Formula, Space group, System, Method, Remark, Result, expt.
BTe, Fmm2, -, r2SCAN+D3(BJ), doubtful, lattice constant b 15.51 Å, -
KAsF4, C2, -, r²SCAN, -, lattice constant b 4.542 Å; lattice constant c 6.099 Å; density 3.089 g/cm³; mean distance to the nearest neighbour 1.981 Å; β of the conventional cell 109.7 °; longest distance from As to its first shell of neighbours 1.932 Å, -
ScSi2, Cmcm, -, r²SCAN, doubtful: two programs disagree under PBEsol, lattice constant b 14.71 Å, -
In₃Pd, Cmcm, -, r²SCAN, doubtful: two programs disagree under PBEsol, lattice constant b 14.18 Å, -
GaS₂, P1, -, r²SCAN, doubtful, lattice constant b 6.079 Å, -
Ag₃F₇Sn, Cm, -, PBEsol, doubtful, lattice constant b 7.610 Å, -
LiC2N2Br, C2/m, -, PBEsol, doubtful, lattice constant b 3.967 Å; β of the conventional cell 92.12 °, -
beta-hafnium molybdate, -, +1% biaxial strain in the (001) plane, r²SCAN, doubtful: two programs disagree under PBEsol, lattice constant b 7.960 Å, "HfMo2O8 (C2/c): a = 11.414, b = 7.91, c = 7.439 Å (powder X-ray diffraction, on the paper's own axes)"
ε-Au₃In, -, -2% uniaxial strain along [001], r²SCAN, -, lattice constant b 6.100 Å; density 15.96 g/cm³; mean distance to the nearest neighbour 2.909 Å; mean transverse strain 0.864 %, "Au3In (Pmmn): a = 4.746, b = 5.864, c = 5.168 Å (diffraction, on the paper's own axes)"
GaV₅, Cmmm, -, r²SCAN, doubtful: two programs disagree under PBEsol, lattice constant b 12.27 Å, -
Cu₂PbSe₂SiTe₂, C2, -, HSE06, doubtful: two programs disagree under PBEsol, lattice constant b 8.937 Å, -
F₆NO₂P, Cmmm, -, HSE06+D3, doubtful: two programs disagree under rVV10, lattice constant b 7.125 Å, -
V₂O₅ (vanadium(V) oxide), Fdd2, -, PBEsol, -, lattice constant b 20.05 Å; density 2.060 g/cm³; mean distance to the nearest neighbour 1.659 Å, "V2O5 (orthorhombic, Pmmn): density 3.35 g/cm³ (theoretical density)"
CsO₂Sb, C2/c, -, HSE06, doubtful: two programs disagree under PBEsol, lattice constant b 10.29 Å, "a = 8.102, b = 9.772, c = 5.576 Å (single crystal, 293 K, single-crystal X-ray diffraction, on the paper's own axes)"
CdN₆, C2, at 5 GPa, r²SCAN, doubtful: two programs disagree under PBEsol, lattice constant b 5.016 Å; shortest distance from Cd to its first shell of neighbours 2.189 Å; longest distance from Cd to its first shell of neighbours 2.466 Å; change in volume -17.48 %, -
ZnC₄H₄O₄, C2, -, r²SCAN, doubtful: two programs disagree under PBEsol, lattice constant b 6.128 Å, -
F (fluorine), Cmce, at 3 GPa, HSE06+D3, doubtful: two programs disagree under rVV10, lattice constant b 3.260 Å; change in volume -20.44 %, -
NaAuF₄ (sodium tetrafluoroaurate), C2/m, -, r²SCAN, -, lattice constant b 6.542 Å; lattice constant c 3.873 Å; density 5.387 g/cm³; mean distance to the nearest neighbour 1.984 Å; mean distance from Na to its 6 nearest neighbours 2.315 Å, "NaAuF4 (KBrF4 type, I4/mcm): density 5.88 g/cm³ (powder, X-ray density)"
CuSiSO2, Pmc21, -, rVV10, doubtful, lattice constant b 6.233 Å; lattice constant c 8.033 Å, -
AlF₆Ni, C2/m, -, r2SCAN+rVV10, doubtful: two programs disagree under rVV10, lattice constant b 8.278 Å, -
AlAu₂Mg₂, C2/m, -, r²SCAN, "doubtful: the k-mesh, or the interpolation on it, may be too coarse", lattice constant b 5.586 Å; lattice constant c 4.233 Å, -
AgAl₂Co₄Cu, Cmmm, +1.5% biaxial strain in the (001) plane, r²SCAN, doubtful: two programs disagree under PBEsol, lattice constant b 7.301 Å, -
Sb₂O₃ (antimony(III) oxide), P2₁/c, -, PBEsol, doubtful, lattice constant b 8.789 Å; mean distance from the Sb site to its first shell of neighbours 2.351 Å, -
AgC₂S₂O₆F₆ (silver(II) triflate), P1̄, -, r2SCAN+D3(BJ), doubtful: two programs disagree under rVV10, lattice constant b 5.040 Å, "a = 4.912, b = 5.114, c = 11.033 Å (on the paper's own axes)"